Crystal; Symmetry; Case; Functional; Remark; Result; experimental value
Ti4C2GeZn; P-6m2, no. 187; -; DFT-HSE06; -; calculated band gap 0.0 eV; -
Ag2SnGeBr6; R3; -4.5% uniaxial strain along [0001], other dimensions held; DFT-r2SCAN; -; lowest optical phonon at the zone centre (negative if imaginary) 26.24 cm⁻¹; -
NbMo5PtCu; Pmm2; -; DFT-r2SCAN; -; calculated band gap 0.0 eV; -
Na3Sr3AsSb2; P-62m, no. 189; -; rVV10; -; mean electron mass 0.11 electron masses; -
CrCuSe4; P2/m, no. 10; -; GAM; -; net moment 0.0 μB per atom; -
InAl3N4; P3m1, no. 156; -; DFT-r2SCAN; without LO-TO splitting; top optical phonon 836 cm⁻¹; -
Cs2K2ZnBi2; R-3m, no. 166; -; rSCAN; doubtful: it includes the strain energy of another functional's geometry; energy of formation -0.5 eV per atom; -
ZrPtGeSi; Pmn2_1, no. 31; -; DFT-PBEsol; -; energy of formation -0.7 eV per atom; -
Zr2Pd4HgAu; Cmmm, no. 65; -; DFT-r2SCAN; -; energy of formation -0.7 eV per atom; -
Rh2CuGe; Fm-3m, no. 225; -; DFT-r2SCAN; -; volume 13 Å³ per atom; -
CdHgZn2Te4; Amm2, no. 38; -; optB88-vdW; -; calculated smallest direct gap 0.222 eV; -
Lu4O4HF3; Pm, no. 6; -; OFR2; doubtful; mean electron mass 1.36 electron masses; -
K2PbCl6; P-3m1, no. 164; -; DFT-HSE06; -; energy of formation -1.3 eV per atom; -
LaPd4Au; Cmmm, no. 65; lattice fixed to that of LaPd4Cu; DFT-HSE06; -; density of states within about 0.2 eV of the Fermi level 0.223 states/eV per atom; -
MgGa2Te4; I-4, no. 82; -; DFT-r2SCAN; -; "lowest optical phonon at the zone centre (negative if imaginary) 58.69 cm⁻¹; mean lattice thermal conductivity at 300 K 4.478 W/(m K); lattice thermal conductivity across the c axis at 300 K 3.904 W/(m K); lattice thermal conductivity along the c axis at 300 K 5.625 W/(m K); mean lattice thermal conductivity at 300 K with a single isotope of each element 4.580 W/(m K)"; -
VWIrCu; Pmmm, no. 47; -; HSE12; -; lowest optical phonon at the zone centre (negative if imaginary) 114.2 cm⁻¹; -
SrCaAl4Pt2Pb2; Amm2; -; DFT-PBEsol; -; volume 22 Å³ per atom; -
Cu2GeS3; Imm2, no. 44; -; DFT-PBEsol; -; "lattice constant a 3.744 Å; lattice constant b 11.04 Å; lattice constant c 5.220 Å; density 4.557 g/cm³; mean distance to the nearest neighbour 2.240 Å"; Cu2GeS3 (high-temperature, F-43m): density 4.45 g/cm³
Zn3Al2O6; R3m, no. 160; -; r2SCAN+rVV10; -; energy of formation -2.4 eV per atom; -
K4Cu3Ag; Pmm2, no. 25; -; HSEsol+SOC; -; volume 33 Å³ per atom; -
YRe2Ga2C; P4/mmm; on the lattice of YMn2Ga2C; MACE-MPA-0 (machine-learned potential); without LO-TO splitting; top optical phonon 731 cm⁻¹; -
CuGeP2; I-42d, no. 122; under biaxial strain of +2% in the (001) plane, other dimensions fixed; r2SCAN+rVV10; -; calculated band gap 0.0 eV; -
LuCu4In; F-43m; +3.6% biaxial strain in the (001) plane; r2SCAN+SOC; -; "density of states within about 0.2 eV of the Fermi level 0.108 states/eV per atom; energy relative to the unstrained cell 22.05 meV/atom; mean in-plane stress, positive in tension 6.157 GPa"; -
SrPd2Sn2; C2/m, no. 12; -; DFT-HSE06; -; density of states within about 0.2 eV of the Fermi level 0.352 states/eV per atom; -
HfO2; P4_2/nmc, no. 137; (110) plane strained biaxially by -3%; DFT-r2SCAN; -; volume 10 Å³ per atom; unstrained HfO2 (P21/c): volume 11.53 Å³/atom (diffraction)
Ga4AlP5; Imm2, no. 44; -; DFT-PBEsol; doubtful; mean electron mass 0.36 electron masses; -
Fr2MgTe2; Ibam, no. 72; -; DFT-r2SCAN; -; hole mass (harmonic mean over directions) 1.250 m_e; -
Sc2AuIn; P4/mmm; -; DFT (LDA); -; "density of states within about 0.2 eV of the Fermi level 0.778 states/eV per atom; shear modulus (Hill average) 39.40 GPa; Young's modulus (Hill average) 104.7 GPa; elastic constant C11 142.9 GPa; elastic constant C12 74.54 GPa; elastic constant C13 92.30 GPa"; -
CdHg3S4; P-43m, no. 215; -; DFT-PBEsol; -; volume 25 Å³ per atom; -
TiTaC; I41md; -; DFT-PBEsol; -; "density of states within about 0.4 eV of the Fermi level 0.627 states/eV per atom; shear modulus (Hill average) 56.37 GPa; Young's modulus (Hill average) 154.9 GPa; elastic constant C11 337.5 GPa; elastic constant C12 90.62 GPa; elastic constant C13 190.3 GPa"; -
Hf2NbRh6Zn3; Immm, no. 71; [010] axis strained uniaxially by -1.5%; MACE-MPA-0 (machine-learned potential); without LO-TO splitting; top optical phonon 205 cm⁻¹; -
CdHgZn2S4; R3m, no. 160; -; DFT-PBEsol; -; "hole mass (harmonic mean over directions) 0.291 m_e; shear modulus (Hill average) 22.64 GPa; Young's modulus (Hill average) 61.07 GPa; elastic constant C11 98.81 GPa; elastic constant C12 48.55 GPa"; -